Task: estimate the DFT-LDA result for NiAl2 (P-3m1) (remark: without LO-TO splitting).
Answer: highest phonon wavenumber at q = 0 (without LO–TO splitting) 372 1/cm

Q: What does rVV10 give for L10 PdZn (#123) (+0.8% uniaxial strain along [001]) (remark: without LO-TO splitting)?
A: The highest phonon wavenumber at q = 0 (without LO–TO splitting) is 191 1/cm.

Task: estimate the PW91 result for Fe3Sn (#221) (remark: without LO-TO splitting).
Answer: highest phonon wavenumber at q = 0 (without LO–TO splitting) 250 1/cm

Task: estimate the DFT-LDA result for marcasite-type RuP2 (+3% uniaxial strain along [100], other dimensions held) (remark: without LO-TO splitting).
Answer: highest phonon wavenumber at q = 0 (without LO–TO splitting) 495 1/cm

Task: estimate the DFT (PBE) result for GaAl2Sb3 (#119) (remark: without LO-TO splitting).
Answer: highest phonon wavenumber at q = 0 (without LO–TO splitting) 326 1/cm

Q: What does PET-OMat-S (machine-learned potential) give for HgZnSeTe (P3m1) (+1.5% biaxial strain in the (11-20) plane) (remark: without LO-TO splitting)?
A: The highest phonon wavenumber at q = 0 (without LO–TO splitting) is 182 1/cm.

Task: estimate the DFT (PBE) result for wurtzite CdTe (P63mc) (+0.5% uniaxial strain along [1-100]) (remark: without LO-TO splitting).
Answer: highest phonon wavenumber at q = 0 (without LO–TO splitting) 138 1/cm
Measurements on unstrained CdTe (F-43m) find a highest zone-centre phonon of 141 cm⁻¹ (Raman scattering).

Q: What does DFT-LDA give for Zn2NCl (#156) (remark: without LO-TO splitting)?
A: The highest phonon wavenumber at q = 0 (without LO–TO splitting) is 626 1/cm.

Q: What does DFT (PBEsol) give for YAlS3 (#167) (remark: without LO-TO splitting)?
A: The highest phonon wavenumber at q = 0 (without LO–TO splitting) is 403 1/cm.

Task: estimate the DFT-LDA result for rock-salt CaS (Fm-3m) (remark: without LO-TO splitting).
Answer: highest phonon wavenumber at q = 0 (without LO–TO splitting) 243 1/cm
In the lab, it shows a highest zone-centre phonon of 229 cm⁻¹ (single crystal, infrared reflection).

Task: estimate the SevenNet-0 (machine-learned potential) result for ordered SnS0.6Te0.4 (#139) (remark: without LO-TO splitting).
Answer: highest phonon wavenumber at q = 0 (without LO–TO splitting) 215 1/cm

Task: estimate the PET-OMat-S (machine-learned potential) result for Ba2AlAsSe6 (P4/mmm) (remark: without LO-TO splitting).
Answer: highest phonon wavenumber at q = 0 (without LO–TO splitting) 233 1/cm